DFT results

DFT (r2SCAN) predicts that ZrPd₂Zn intermetallic (P6₃/mmc, hexagonal) has a heat of formation of -0.68 eV atom⁻¹.
r²SCAN+rVV10 gives Cs2BaSnTe4 (I-4) a heat of formation of -1.04 eV atom⁻¹.
DFT (r2SCAN) gives lutetium phosphate (P4/nbm, tetragonal) a heat of formation of -3.11 eV atom⁻¹. As measured, LuPO4 (I41/amd) has a formation enthalpy of -1956 kJ/mol (powder, 298.15 K, oxide-melt solution calorimetry).
DFT (LDA) predicts that titanium indium lead nitride (Ti₆InPbN) (P4mm, tetragonal) has a heat of formation of -0.62 eV atom⁻¹.
DFT (PBE) gives titanium nickel aluminum silicide (TiNi₂Al₄Si₃) (I4/mmm, tetragonal) a heat of formation of -0.37 eV atom⁻¹.
DFT (PBE) predicts that OsPS (P21/c) has a heat of formation of -0.48 eV atom⁻¹.
r²SCAN+D4 gives Au₃IBr (Cmcm, orthorhombic) a heat of formation of -0.02 eV atom⁻¹.
r²SCAN+rVV10 predicts that ordered Cs₀.₇₅Rb₀.₂₅Te (Pm, monoclinic) has a heat of formation of -1.08 eV atom⁻¹.